Calculated properties

Compound, Space group, System, lab value, Functional, Remark, Result
monoclinic ordered In₀.₂₅Ga₀.₇₅P, "Pm, #6", external pressure of 3 GPa, -, LDA+SOC, -, theoretical E_g^dir 0.985 eV
trigonal RbIrTe₂, "P3̄m1, #164", -, -, PET-OMAD-S (machine-learned potential), -, formation energy per atom -0.48 eV per atom
trigonal HgSiAsH, "P3m1, #156", fixed HgSiPH cell, -, LDA, -, theoretical band-gap energy 0.15 eV
monoclinic CsTlCu₂Br₂Cl₂, "C2, #5", -, -, PET-OMAD-S (machine-learned potential), -, ω_max(Γ) of the simulation cell 388.8 cm⁻¹; alloy formation enthalpy from the I222 parent compounds CsTlCu₂Cl₄ and CsTlCu₂Br₄ 2.198 meV per atom
rhombohedral ordered Sn₀.₂₅Si₀.₇₅, "R3̄m, #166", ε_biax = +3% in the (0001) plane, -, WC, -, theoretical band-gap energy 0.00 eV
PtAl7, Fm-3m, -, -, r²SCAN, -, "crystal density 5.204 g/cm^3; ⟨d_NN⟩ 2.787 Å; lattice parameter along the a axis 7.884 Å; ⟨d_NN⟩ (Pt site, 12-fold coordination) 2.787 Å"
tetragonal ordered Mg₀.₅Zn₀.₂₅Cd₀.₂₅S, "I4̄, #82", -, -, r²SCAN, without LO-TO splitting, ω_max(Γ) 360 cm⁻¹
zinc-blende CdSe, -, -3% [110] uniaxial strain, "unstrained CdSe (zincblende, F-43m): band gap = 1.7 eV (300 K)", PBE0, -, theoretical band-gap energy 2.04 eV
monoclinic BaAu₂Bi₂, "P2₁/m, #11", -, -, PBEsol, without LO-TO splitting, ω_max(Γ) 125 cm⁻¹
monoclinic GeTiO₄, "Cc, #9", -, -, DD-r²SCANH, -, theoretical band-gap energy 8.48 eV
trigonal GaBP₂, "P3m1, #156", ε_biax = +1.6% in the (101̄0) plane, -, PBEsol on HSE06 bands + spin-orbit coupling, doubtful, electron mobility perpendicular to the strained plane at room temperature 358.3 cm²/(V s)
tetragonal PtSeO₄, "I4̄, #82", -, -, PBEsol, -, CBM effective mass 0.68 m₀
tetragonal HfTiMoAg, "P4mm, #99", -, -, HSE06, -, theoretical band-gap energy 0.00 eV
orthorhombic Rh₃PtAl₄, "Pmmm, #47", external pressure of 6 GPa, -, HSE06, without LO-TO splitting, ω_max(Γ) 353 cm⁻¹
L12 FeCu₃, -, -, -, WC, not the ground state, electronic density of states near the Fermi level (within about 0.2 eV) 1.595 states/eV per atom; mean magnitude of the group velocity on the Fermi surface 1.532 10⁵ m/s; spin polarisation in the vicinity of the Fermi level -85.71 %; maximum local spin moment 2.603 Bohr magnetons
trigonal SiC, "P3m1, #156", -3% [112̄0] uniaxial strain, unstrained SiC (R3m): volume = 10.33 Å³/atom (diffraction), PET-OMAD-S (machine-learned potential), -, mean atomic volume 10.1 A^3/atom